Computed values

WC predicts that TiPt3Zn2 (P4/mmm) has a density of states within about 0.2 eV of the Fermi energy of 0.566 states/eV per atom.
HSE06+D3 gives SnZr2S6 (No. 164) (-3.6% biaxial strain parallel to (0001), zero out-of-plane strain) a theoretical minimum direct band gap of 2.131 eV, a directional harmonic mean hole mass ⟨1/mh*⟩⁻¹ of 0.382 m_e, a total energy per atom referenced to zero strain of 34.04 meV/atom and an average in-plane stress (σxx + σyy)/2 (tensile > 0) of -6.903 GPa.
HISS gives hexagonal diamond silicon (+0.75% [0001]/[1-100] shear strain) (remark: doubtful) a conduction-band effective mass of 0.26 m_e. Experimentally, unstrained Si (phase not stated) has an electron mass of 0.19 m_e (lowest value of the anisotropic mass).
LDA gives carbon disulfide (CS2) (No. 136) a conduction-band effective mass of 0.83 m_e.
SCAN+rVV10 gives MnSrSO6 (No. 149) a cell volume per atom of 11.6 Å³ per atom.
LDA predicts that MoCo2Ti (I4/mmm) (at 10 GPa) has a density of states within about 0.2 eV of the Fermi energy of 1.080 states/eV per atom and a mean Fermi velocity ⟨vF⟩ of 3.475 10⁵ m/s.
MACE-MPA-0 (machine-learned potential) predicts that Al2Pt3Co (No. 99) (remark: without LO-TO splitting) has a highest Γ-point phonon frequency of 267 1/cm.
MACE-MPA-0 (machine-learned potential) gives NiHf (R-3m) a cell volume per atom of 17.4 Å³ per atom.
r²SCAN gives WTeO6 (No. 65) a ρ of 5.787 g/cm³, a ⟨dNN⟩ of 1.892 Å, a cell parameter a of 7.312 Å, a b lattice parameter of 12.68 Å, a lattice constant c of 7.568 Å and a mean bond length between the Te site and its 6 nearest neighbours of 1.898 Å.
TM predicts that rutile magnesium fluoride (No. 136) ((110)-plane biaxial strain: +1%) has a cell volume per atom of 10.9 Å³ per atom. When unstrained MgF2 (P42/mnm) is measured, the volume is 10.73 Å³/atom (diffraction).
HISS+SOC predicts that CuSrSb (No. 194) has a cell volume per atom of 26.2 Å³ per atom.
r2SCAN-L gives SnHf2S4Te2 (No. 156) ((0001)-plane biaxial strain: -1.6%) a density of states within about 0.2 eV of the Fermi energy of 0.238 states/eV per atom.